Simulation summary

Q: What does DFT-PBEsol give for monoclinic Fe3Sn4 in C2/m (under 4.5 GPa)?
A: The lattice constant a is 12.04 Å, the lattice constant b is 4.065 Å, the lattice constant c is 5.190 Å, the density is 8.854 g/cm³, the mean distance to the nearest neighbour is 2.543 Å and the shortest distance from Fe to its first shell of neighbours is 2.527 Å.

Q: What does rev-vdW-DF2 give for tetragonal Nb3In in P4/mmm?
A: The bulk modulus is 145 GPa.

Q: What does SevenNet-l3i5 (machine-learned potential) give for cubic ScNi2Cd in Fm-3m?
A: The lowest optical phonon at the zone centre (negative if imaginary) is 86.39 cm⁻¹.

Q: What does GFN1-xTB (tight binding) give for monoclinic GaAl7P2As6 in Pm ((100) biaxial strain, ε = +1%)?
A: The volume is 22.0 Å³/atom.

When unstrained ScGe2 (Cmcm) is measured, the band gap is 0 eV (a metal, no gap).
Q: What does DFT-r2SCAN give for ScGe2 in Cmcm (-1.6% biaxial strain in the (001) plane)?
A: The calculated band gap is 0.00 eV.

Q: What does DFT-PBEsol give for tetragonal CoPt2 in I4/mmm ((001) biaxial strain, ε = +1%)?
A: The density of states within about 0.2 eV of the Fermi level is 0.945 states/eV per atom, the mean Fermi velocity is 4.253 10⁵ m/s, the spin polarisation near the Fermi level is -47.84 %, the largest spin moment on one atom is 1.946 μB and the mean in-plane stress, positive in tension is 3.753 GPa.

Task: estimate the GW (G0W0 from PBE) result for TiS in P-6m2 (at 16 GPa).
Answer: calculated band gap 0.00 eV

Q: What does DFT (LDA) give for orthorhombic Zr2Si2CGe3 in Cmm2?
A: The density of states within about 0.2 eV of the Fermi level is 0.446 states/eV per atom.

Task: estimate the r²SCAN+rVV10+SOC result for MgIr2Al2 in Pmmn.
Answer: energy of formation -0.62 eV/atom

Task: estimate the DFT (LDA) result for hexagonal Fe2Cu3Ge in P63/mmc.
Answer: net moment 0.83 μB/atom

Q: What does PBEsol+SOC give for HfPo in P63/mmc?
A: The calculated band gap is 0.00 eV.

Task: estimate the DFT-r2SCAN result for tetragonal Yb4As2O in I4/mmm.
Answer: mean electron mass 0.21 m_e